Experimentally, CuGaSe2 (I-42d) has a = 5.618, c = 11.01 Å (chalcopyrite, 298 K). When chalcopyrite CuGaSe<sub>2</sub> (space group I-42d) is calculated with r2SCAN-L, the unit-cell edge length a is 5.635 angstrom and the lattice parameter c is 11.147 angstrom.
When SrCN2 (R-3m) is measured, a = 3.973, c = 15.028 Å (293 K, diffraction). When beta-SrCN2 (space group R-3m) is calculated with revPBE+D3, the unit-cell edge length a is 3.989 angstrom and the lattice parameter c is 15.351 angstrom.
When Li<sub>2</sub>O<sub>6</sub>TeW (space group P2<sub>1</sub>/c) is calculated with LAK, the unit-cell edge length a is 5.443 angstrom, the b is 13.161 angstrom, the lattice parameter c is 8.528 angstrom and the interaxial angle β is 124.61 degrees.
Experiment gives CdEr2S4 (Fd-3m) a = 11.198 Å (spinel). When spinel CdEr<sub>2</sub>S<sub>4</sub> is calculated with DFT-PBE, the unit-cell edge length a is 11.216 angstrom.
When CaGa2O4 (Pna21) is measured, a = 10.189, b = 7.725, c = 9.032 Å (diffraction, on the paper's own axes). We ran DFT-PBEsol on CaGa<sub>2</sub>O<sub>4</sub> (space group Pna2<sub>1</sub>) and found that its unit-cell edge length a is 10.313 angstrom, its b is 7.715 angstrom and its lattice parameter c is 9.124 angstrom.
Experiment gives BaF4Mn (Cmc21) a = 4.237, b = 15.17, c = 6.021 Å (296 K, diffraction, on the paper's own axes). When BaF<sub>4</sub>Mn (space group Cmc2<sub>1</sub>) is calculated with B3LYP, the unit-cell edge length a is 4.250 angstrom, the b is 15.441 angstrom and the lattice parameter c is 6.073 angstrom.
Experiment gives Au2Y (I4/mmm) a = 3.691, c = 8.959 Å (MoSi2 type). When Au<sub>2</sub>Y (space group I4/mmm) is calculated with DFT (LDA), the unit-cell edge length a is 3.647 angstrom and the lattice parameter c is 8.854 angstrom.
We ran optB86b-vdW on Al<sub>14</sub>Ca<sub>12</sub>O<sub>33</sub> (space group I-4) and found that its unit-cell edge length a is 12.035 angstrom and its lattice parameter c is 11.934 angstrom.
As measured, AlCo2Ti (Fm-3m) has a = 5.847 Å. When L21 AlCo<sub>2</sub>Ti is calculated with r2SCAN-L, the unit-cell edge length a is 5.851 angstrom.
In the lab, Tc (P63/mmc) shows a = 2.741, c = 4.399 Å (295 K). When hexagonal close-packed Tc is calculated with PBE0, the unit-cell edge length a is 2.722 angstrom and the lattice parameter c is 4.342 angstrom.
In the lab, Se2V (P-3m1) shows a = 3.358, c = 6.101 Å (1T polytype, 300 K, powder X-ray diffraction). We ran vdW-DF-cx on 1T-Se<sub>2</sub>V (space group P-3m1) and found that its unit-cell edge length a is 3.301 angstrom and its lattice parameter c is 6.093 angstrom.
In the lab, Bi2O5Sr2 (Pnma) shows a = 14.293, b = 6.172, c = 7.651 Å (XRD, on the paper's own axes). We ran vdW-DF3-opt2 on Bi<sub>2</sub>O<sub>5</sub>Sr<sub>2</sub> (space group Pnma) and found that its unit-cell edge length a is 14.303 angstrom, its b is 6.192 angstrom and its lattice parameter c is 7.644 angstrom.
In the lab, As2Mn2Zn (P-3m1) shows a = 4.099, c = 6.572 Å (diffraction). When As<sub>2</sub>Mn<sub>2</sub>Zn (space group P-3m1) is calculated with vdW-DF-cx, the unit-cell edge length a is 3.879 angstrom and the lattice parameter c is 6.574 angstrom.
Experimentally, Mg3Sb2 (P-3m1) has a = 4.54, c = 7.23 Å (trigonal). We ran DFT-PBE on Mg3Sb2 (space group P-3m1) and found that its unit-cell edge length a is 4.596 angstrom and its lattice parameter c is 7.274 angstrom.
When Te<sub>3</sub>Y (space group Cmcm) is calculated with vdW-DF2, the unit-cell edge length a is 4.536 angstrom, the b is 27.014 angstrom and the lattice parameter c is 4.451 angstrom.
Experimentally, B2CuO4 (I-42d) has a = 11.497, c = 5.629 Å (single crystal, 298 K, single-crystal X-ray diffraction). We ran HSE06+D3 on copper metaborate B<sub>2</sub>CuO<sub>4</sub> and found that its unit-cell edge length a is 11.427 angstrom and its lattice parameter c is 5.594 angstrom.
As measured, AgTe (Pnma) has a = 20.1, b = 8.882, c = 4.614 Å (diffraction, on the paper's own axes). When AgTe (space group Pnma) is calculated with HSE06+D3, the unit-cell edge length a is 19.815 angstrom, the b is 8.767 angstrom and the lattice parameter c is 4.457 angstrom.
Measurements on NiTi (Pm-3m) find a = 3.013 Å (CsCl type (B2)). When CsCl-type NiTi is calculated with r2SCAN0, the unit-cell edge length a is 3.026 angstrom.
Experiment gives CaZrO3 (Pm-3m) a = 4.02 Å (diffraction). When cubic CaZrO3 (space group Pm-3m) is calculated with DFT-HSE06, the unit-cell edge length a is 4.103 angstrom.
In the lab, As2O5 (P212121) shows a = 4.626, b = 8.449, c = 8.646 Å (diffraction, on the paper's own axes). We ran DFT (LDA) on orthorhombic As<sub>2</sub>O<sub>5</sub> and found that its unit-cell edge length a is 4.610 angstrom, its b is 8.376 angstrom and its lattice parameter c is 8.662 angstrom.
In experiments on Cs2I6Te (Fm-3m), a = 11.7 Å. When vacancy-ordered double perovskite Cs<sub>2</sub>I<sub>6</sub>Te is calculated with HSE06+D3, the unit-cell edge length a is 11.491 angstrom.
In experiments on Ba3Bi2O9Te (P-3c1), a = 6.183, c = 14.864 Å (diffraction). We ran RPBE on Ba<sub>3</sub>Bi<sub>2</sub>O<sub>9</sub>Te (space group P-3c1) and found that its unit-cell edge length a is 6.314 angstrom and its lattice parameter c is 15.273 angstrom.
Experimentally, ZrSe2 (P-3m1) has a = 3.771, c = 6.129 Å. We ran LAK on 1T-ZrSe2 (space group P-3m1) and found that its unit-cell edge length a is 3.862 angstrom and its lattice parameter c is 6.422 angstrom.
We ran DFT-r2SCAN on LiSrAl3N4 (space group P-1) and found that its unit-cell edge length a is 5.838 angstrom, its b is 7.473 angstrom, its lattice parameter c is 9.917 angstrom, its interaxial angle alpha is 83.63 degrees, its interaxial angle β is 76.83 degrees and its interaxial angle gamma is 79.59 degrees.
Experiment gives GeP2Zn (I-42d) a = 5.465, c = 10.709 Å (single crystal, as-grown, stoichiometric melt, X-ray diffraction). We ran revPBE+D3 on chalcopyrite GeP<sub>2</sub>Zn (space group I-42d) and found that its unit-cell edge length a is 5.401 angstrom and its lattice parameter c is 10.640 angstrom.
As measured, HfRu (Pm-3m) has a = 3.225 Å (diffraction). When CsCl-type HfRu is calculated with r2SCAN-L, the unit-cell edge length a is 3.242 angstrom.
As measured, Pd3Ti (P63/mmc) has a = 5.49, c = 8.98 Å (DO24). When D024 Pd<sub>3</sub>Ti (space group P6<sub>3</sub>/mmc) is calculated with RPBE, the unit-cell edge length a is 5.597 angstrom and the lattice parameter c is 9.140 angstrom.
When AlPt (P213) is measured, a = 4.85 Å (cubic). When B20 AlPt is calculated with optB86b-vdW, the unit-cell edge length a is 4.893 angstrom.
In experiments on Al2Sc (Fd-3m), a = 7.579 Å (MgCu2 type). We ran DFT-r2SCAN on C15 Al<sub>2</sub>Sc (space group Fd-3m) and found that its unit-cell edge length a is 7.559 angstrom.
Experimentally, Cu2InMn (Fm-3m) has a = 6.206 Å (L21, 298 K). We ran DFT-PBE on Heusler Cu<sub>2</sub>InMn and found that its unit-cell edge length a is 6.204 angstrom.
In experiments on GeMg2 (Fm-3m), a = 6.378 Å. We ran DFT-PBEsol on cubic GeMg<sub>2</sub> and found that its unit-cell edge length a is 6.362 angstrom.
Measurements on Bi2O2Se (I4/mmm) find a = 3.886, c = 12.207 Å (high-resolution X-ray diffraction). When Bi<sub>2</sub>O<sub>2</sub>Se (space group I4/mmm) is calculated with LAK, the unit-cell edge length a is 3.954 angstrom and the lattice parameter c is 12.610 angstrom.